| crystal | symmetry | system | method | remark | result | measured |
|---|---|---|---|---|---|---|
| Pt2SrTi | Cmmm | - | OFR2 | - | average volume per atom 19.4 Å3/atom | - |
| HfS2 | Pca21 | - | MACE-MPA-0 (machine-learned potential) | without LO-TO splitting | highest Γ-point phonon frequency 331 cm-1 | HfS2 (P-3m1): highest zone-centre phonon = 336 cm⁻¹ (single crystal, Raman scattering) |
| Au3Mg2Zn3 | Amm2 | - | PET-MAD-S 1.6 (machine-learned potential) | - | incompressibility 85 GPa | - |
| Sb3Sc4Se | Pm-3m | - | DFT-PBEsol | - | incompressibility 75 GPa | - |
| AuMg4Rh | P4/mmm | - | r²SCAN+SOC | - | average volume per atom 17.7 Å3/atom | - |
| CaN2Zr | R-3m | under an applied pressure of 1.5 GPa | DFT-HSE06 | - | calculated band gap 1.41 eV | - |
| ordered ZnS0.375Se0.625 | R3m | - | DFT-r2SCAN | without LO-TO splitting | highest Γ-point phonon frequency 331 cm-1 | - |
| PdRu7 | Im-3m | at the lattice parameters of Fe7Pd | PET-OMat-S (machine-learned potential) | without LO-TO splitting | highest Γ-point phonon frequency 331 cm-1 | - |
| LiGaGeSeS3 | P1 | - | r²SCANh | - | calculated band gap 3.58 eV | - |
| Ga4Al3PAs6 | R3m | - | DFT-r2SCAN | without LO-TO splitting | highest Γ-point phonon frequency 410 cm-1 | - |
| PbTe | P63/mmc | - | DFT-PBEsol | without LO-TO splitting | highest Γ-point phonon frequency 108 cm-1 | PbTe (Fm-3m): highest zone-centre phonon = 31.69 cm⁻¹ (300 K, zone-centre TO phonon) |
| GaRe3 | Fm-3m | - | DFT-PBEsol | - | average volume per atom 14.4 Å3/atom | - |
| anatase-type zirconium oxide | I4_1/amd | - | DFT (LDA) | - | average volume per atom 13.9 Å3/atom | ZrO2 (P21/c): volume = 11.72 Å³/atom (diffraction) |
| RuNi2Cu | P-6m2 | -0.5% biaxial strain in the (11-20) plane | DFT-PBEsol | - | density of states within about 0.2 eV of the Fermi energy 1.047 states/eV per atom; mean magnitude of the group velocity on the Fermi surface 3.249 10⁵ m/s; strain-induced change in total energy 0.708 meV per atom; avg. in-plane stress (+ = tension) -2.018 GPa | - |
| ordered Mg0.25Zn0.75S0.5Se0.5 | R3m | - | DFT-PBEsol | - | static ε_r 9.1 | - |
| Co6Ge3Ti2Zr | Immm | - | DFT-r2SCAN | - | mean nearest-neighbour (NN) distance of zirconium for a coordination number of 8 2.603 Å | - |